DFT results

Calculations on stannite-type copper zinc tin sulfide with PET-MAD-S 1.6 (machine-learned potential) yield a bulk elastic modulus of 73 GPa. Experiment gives Cu2ZnSnS4 (ordered kesterite, I-4) a bulk modulus of 74 GPa (300 K, high-pressure powder XRD).